DFT results

Compound  Symmetry  experimental value  Method  Result
Na<sub>2</sub>SrCdAs<sub>2</sub>  Pmc2<sub>1</sub>, No. 26  -  r2SCAN+rVV10  theoretical density 4.45 g/cm3; formation energy ΔE<sub>cp</sub> relative to the most competing phases -40 meV atom⁻¹; atomisation energy per atom 2.77 eV/atom
C54-titanium disilicide  -  volume = 14.14 Å³/atom (diffraction)  PBE  V/N 14.2 Å³ per atom
Cs<sub>3</sub>HgCd<sub>2</sub>As<sub>3</sub>  P-62m, No. 189  -  HSEsol  calculated band gap E<sub>g</sub> 0.09 eV
Ti<sub>2</sub>Rh<sub>4</sub>AlGe  P4/nmm, No. 129  -  r2SCAN  calculated band gap E<sub>g</sub> 0.00 eV
Li<sub>5</sub>Tc<sub>3</sub>O<sub>13</sub>  P2<sub>1</sub>, No. 4  -  r2SCAN  V/N 14.4 Å³ per atom
Ac<sub>2</sub>CuFeO<sub>6</sub>  R-3, No. 148  -  r2SCAN+U  max. atomic moment 3.73 Bohr magnetons; magnetisation μ<sub>0M</sub> 0.28 T
LiCaCoO6H6  P1  -  a learned potential, which relaxed it where DFT didn't  MLIP-relaxed volume 7.91 Å³ per atom; energy of formation from structural optimisation using only a machine-learning force field -1.577 eV/atom; distance to the convex hull for the structure optimised solely with a machine-learnt potential 50 meV atom⁻¹
Ca<sub>3</sub>La<sub>4</sub>Cr<sub>2</sub>N<sub>8</sub>  C2/m, No. 12  -  r2SCAN  theoretical density 5.48 g/cm3; atomisation energy per atom 5.18 eV/atom; electronic density of states at the Fermi level N(E<sub>F</sub>) 0.101 per eV per atom